tetragonal Ti4TaTc4 [I4mm] by r2SCAN+rVV10 -> formation energy -0.49 eV/atom
monoclinic La2NiFeO6 [P21/c] by r2SCAN+U -> volume per atom 11.8 Å3/atom
tetragonal LiSrTaO4 [P4/nmm] by DFT (r2SCAN) -> volume per atom 12.7 Å3/atom
orthorhombic GdTe2O5Cl [Cmcm] by r2SCAN+rVV10 -> formation energy -1.74 eV/atom
monoclinic Sc2ThS4 [P2/m] by DFT (r2SCAN) -> volume per atom 22.4 Å3/atom
hexagonal Fe6SiAs2 [P-62m] by DFT (PBE) -> largest site-resolved magnetic moment 2.20 μ_B, magnetization 1.17 T, magnitude of the spin polarization at the Fermi level 72 %, energy gain of the FM state over the most stable alternative spin configuration 69.6 meV per magnetic atom
tetragonal Ti2Cu2In [I4/mmm], no spin by DFT (r2SCAN) -> volume per atom 15.5 Å3/atom
monoclinic Y3ScO6 [P21/m] by DFT (r2SCAN) -> volume per atom 14.2 Å3/atom
rocksalt LaN by DFT (PBE) -> incompressibility 122 GPa [experiment: bulk modulus = 135 GPa (rocksalt (B1), powder, 300 K, high-pressure XRD)]
KYMgCl6 [P312] by r2SCANh -> calculated minimum direct band gap 6.05 eV, D_calc 2.51 g/cm³
Na2Mn(SO4)F2 [P-1] by DFT (r2SCAN) -> D_calc 3.09 g/cm³, E_hull (compound itself excluded from the hull) 8 meV atom⁻¹, cohesive energy E_c 4.38 eV/atom
YMgGa [P-62m] by DFT (r2SCAN) -> incompressibility 64 GPa
monoclinic In3SiH3Te3 [Cm] by DFT (r2SCAN) -> magnetic moment per atom 0.00 μ_B/atom
rhombohedral Mn3Cr2F12 [R-3] by r2SCAN+U -> D_calc 3.84 g/cm³, E_hull (compound itself excluded from the hull) 63 meV atom⁻¹
Ni9O8F2 [C2/m] by r2SCAN+U -> volume per atom 9.8 Å3/atom
rhombohedral Li2BeH4 [R-3], compare: structure by LDA against the same structure -> LDA energy above the lower-energy polymorph in the trial report 63 meV atom⁻¹